{"compound": "BaSr2MgSi2O8", "space_group": "P-3m1", "method": "CAM-B3LYP", "remark": "without LO-TO splitting", "maximum zone-center phonon frequency (no LO-TO splitting) [1/cm]": 1026}
{"compound": "InGaAlP3", "space_group": "Cc", "method": "r²SCAN", "orientationally averaged effective hole mass (harmonic average) [m_e]": 0.270}
{"compound": "LiInP", "space_group": "P-3m1", "method": "PBEsol+D3(BJ)", "calculated E_gap [eV]": 0.3}
{"compound": "TiPtGe", "space_group": "P-62m", "method": "r2SCAN-L", "average volume per atom [Å³/atom]": 16}
{"compound": "ZrSe2", "space_group": "R-3m", "system": "+1.5% biaxial strain in the (0001) plane", "method": "r2SCAN+D3(BJ)", "calculated direct band gap [eV]": 1.337, "observed": "unstrained ZrSe2 (P-3m1): smallest direct gap = 1.61 eV"}
{"compound": "In3GaP3As", "space_group": "Cm", "method": "HSE06", "calculated direct band gap [eV]": 1.114}
{"compound": "Cd3HgSSe3", "space_group": "Amm2", "method": "HSE06", "calculated E_gap [eV]": 1.0}
{"compound": "Mg3Sc3Au2", "space_group": "P-62m", "method": "HSE06", "min. optical phonon freq. at Γ (imag. as negative) [1/cm]": 46.99}
{"compound": "MgHg7SSe7", "space_group": "P3m1", "method": "PET-OMAD-S (machine-learned potential)", "average volume per atom [Å³/atom]": 28}
{"compound": "Cu7Si", "space_group": "Fm-3m", "system": "-0.5% uniaxial strain along [110]", "method": "PET-OMAD-S (machine-learned potential)", "average volume per atom [Å³/atom]": 11}
{"compound": "Y2AgGe", "space_group": "Amm2", "method": "HSE06", "average volume per atom [Å³/atom]": 24}
{"compound": "TaRuSi", "space_group": "Cmcm", "system": "on the lattice of TaCoSi", "method": "HSEsol+SOC", "calculated E_gap [eV]": 0.0, "observed": "unstrained TaRuSi (Ima2): band gap = 0 eV (a metal, no gap)"}